Calculated properties

Q: What does PBEsol give for Al3PN2 [Cmc21]?
A: The incompressibility is 151 GPa.

Q: What does MEAM (force field) give for rhombohedral CoCu [R-3m, no. 166]?
A: The incompressibility is 197 GPa.

Task: estimate the PBEsol result for orthorhombic Ga2AlSb3 [Imm2, no. 44].
Answer: incompressibility 53 GPa

Task: estimate the MACE-MPA-0 (machine-learned potential) result for rock-salt HfC [Fm-3m].
Answer: incompressibility 288 GPa
In experiments on it, the bulk modulus is 242 GPa (room-temperature experiment of Brown et al. 1966).